r²SCAN predicts that Ge5P4 (space group C2/m) has a computed smallest direct gap of 1.24 eV. r2SCAN+U gives Ac₂CuTiO₆ (space group No. 14) a maximum local moment m_max of 0.51 μB, a volume magnetization μ0M of 0.00 T and an E(lowest non-FM order) − E(FM) of -100 meV per magnetic atom. derived from G0W0 with the Bethe-Salpeter equation (from r2SCAN) gives antifluorite Rb₂Se a computed optical bandgap mismatch relative to a target of 3.1 eV of 0.03 eV. HSE06 predicts that Ba₂Cu₂MgS₄ (space group No. 70) has a computed VBM–CBM gap of 0.05 eV. r²SCAN gives ScAl(OH)₆ (space group No. 146) an electronic part of the relative permittivity at the r²SCAN level of 2.92. GGA-PBE gives antifluorite Ag₂Te an E_form of -0.02 eV per atom. Measurements on Ag2Te (P21/c) find a formation enthalpy of -37.2 kJ/mol (298 K). r2SCAN+U gives MnHfF₆ (space group No. 225) a magnetic moment of 0.00 μB per atom. r2SCAN+rVV10 predicts that BaSeF (space group No. 14) has an E_form of -2.85 eV per atom. r²SCAN gives MoFeB (space group No. 62) a magnetic moment of 0.00 μB per atom. r2SCAN+rVV10 predicts that Eu₂IBrF₂ (space group No. 129) has an E_form of -3.20 eV per atom. r²SCAN gives BaCaPb (space group No. 62) an E_form of -0.78 eV per atom. r²SCAN gives Nb₂MnB₂ (space group No. 127) a maximum local moment m_max of 2.31 μB, a volume magnetization μ0M of 0.00 T, an absolute DOS spin polarization at EF of 0.0 % and an E(lowest non-FM order) − E(FM) of -15 meV per magnetic atom. r²SCAN predicts that Sr₄NiGe₃O₁₂ (space group No. 12) (no spin) has an E_form of -2.33 eV per atom. r2SCAN0 gives Cs₃NaLiF₅ (space group No. 107) an E_form of -2.95 eV per atom. r²SCAN gives spinel CdCr2S4 (space group Fd-3m) a maximum local moment m_max of 2.81 μB, a volume magnetization μ0M of 0.51 T and an E(lowest non-FM order) − E(FM) of 13 meV per magnetic atom. Experimentally, it has an ordered moment of 3 μB (normal cubic spinel, single crystal, for Cr, 2 K, SQUID magnetometry) and a saturation moment per atom of 0.793 μB (spinel, single crystal, 4.2 K, vapor transport grown). r2SCAN+rVV10 predicts that CoB2O3F2 (space group Cmc21) has a V/N of 9.6 Å³/atom. r²SCAN predicts that Zr2Mn3Be (space group R-3m) has a maximum local moment m_max of 3.28 μB, a volume magnetization μ0M of 0.00 T, an absolute DOS spin polarization at EF of 0.0 % and an E(lowest non-FM order) − E(FM) of -59.5 meV per magnetic atom. r²SCAN gives LaAuSi (space group No. 187) a V/N of 23.5 Å³/atom. r²SCAN predicts that CuMn₂Cr₂O₈ (space group No. 44) has an E_form of -1.94 eV per atom. GW (G0W0 from r2SCAN) predicts that Na₃RhH₄ (space group No. 139) (start: r²SCAN) has a computed VBM–CBM gap of 1.87 eV. r2SCAN+U predicts that RbBiV₂O₆ (space group No. 123) has an E_form of -2.15 eV per atom. HSE06 gives NaBeF₃ (space group No. 221) a computed smallest direct gap of 10.86 eV. r2SCAN+rVV10 predicts that Y₃NCl₆ (space group No. 2) has a V/N of 24.3 Å³/atom. r²SCAN predicts that Ca6MgHg2 (space group I4/mcm) has a V/N of 33.6 Å³/atom. r²SCAN predicts that HfMnIr₂ (space group No. 123) has a computed VBM–CBM gap of 0.00 eV. r²SCAN gives AcGa₂Si₂ (space group No. 139) an incompressibility of 74 GPa. HSEsol gives BaZnS₂ (space group No. 152) a magnetic moment of 0.00 μB per atom. r2SCAN+rVV10 gives ThI₃F (space group No. 12) a volumetric mass density of 5.89 g cm⁻³ and a cohesive energy of 4.48 eV per atom. r2SCAN+U fit to orders gives rock-salt MnO (space group No. 225) a magnon bandwidth W from a fit to the energies of magnetic configurations of 26 meV, a Curie–Weiss temperature ΘCW from exchange parameters fitted to magnetic orderings of -407 K, a magnon velocity vm by energy-mapping analysis of 10.1 km s⁻¹ and a MFA antiferromagnetic transition temperature T_N by energy-mapping analysis of 147 K. In the lab, it shows a Curie-Weiss temperature of -610 K (fcc). r²SCAN predicts that Ba₂Pt₂In (space group No. 15) has an E_form of -0.85 eV per atom. GGA-PBE predicts that KBaVSe₄ (space group No. 11) has a V/N of 33.0 Å³/atom. r2SCAN+rVV10 predicts that Na2BaSn (space group P63/mmc) has an E_form of -0.34 eV per atom.